DFT results

Ta2W4CN5 (P3m1); PET-OMat-S (machine-learned potential); lowest zone-centre optic mode frequency (negative when imaginary): 66.43 cm-1
GaAlO₃ (R-3), -1% uniaxial deformation along [11-20]; DFT-PBE; V/N: 9.3 Å³/atom
BiSbS₃ (Immm); MS2; calculated energy gap: 0.00 eV
lithium orthotitanate (Cmcm), -1% uniaxial deformation along [001]; PBE+U (remark: doubtful: the k-points may have missed a band edge, or a crossing of bands); average electron effective mass: 2.24 m_0
Co2Hg3Tl (Fd-3m); DFT-PBE; largest atomic spin magnetic moment: 1.400 Bohr magnetons
HgAlInO₂Se₂ (C2); DFT-PBE; crystallographic density D_x: 5.309 g cm⁻³; avg. NN distance r_NN: 2.113 Å; a: 7.824 Å; cell length b: 10.31 Å; c-axis lattice parameter: 5.495 Å; angle between the a and c axes of the conventional cell: 131.3 degrees
α-Ti (P63/mmc), +1.5% biaxial strain in the (0001) plane; MEAM (force field); V/N: 17.9 Å³/atom; vs observed: unstrained Ti (P63/mmc): volume 17.66 Å³/atom (diffraction)
Mg₁₆La₆CrCd₆ (Fm-3m); DFT-PBE; total magnetic moment per atom: 0.12 μB per atom
ferroelectric lithium tantalate (R3c), +2% uniaxial deformation along [11-20]; HSE06@PBE; calculated E_g (direct): 5.609 eV; vs observed: unstrained LiTaO3 (R3c): smallest direct gap 4.9 eV (298 K)
B11 TiCu, under 2 GPa pressure; PET-OMAD-S (machine-learned potential); V/N: 13.6 Å³/atom; vs observed: TiCu (P4/nmm) at ambient pressure: volume 14.22 Å³/atom (diffraction)
CZTS (Pmn2₁); DFT-PBEsol; heat of formation: -0.49 eV atom⁻¹; vs observed: Cu2ZnSnS4 (I-4): formation enthalpy -467.6 kJ/mol
AgSbTi₂O₆ (R3); DFT-r2SCAN (remark: doubtful: it includes the strain energy of another functional's geometry); heat of formation: -2.35 eV atom⁻¹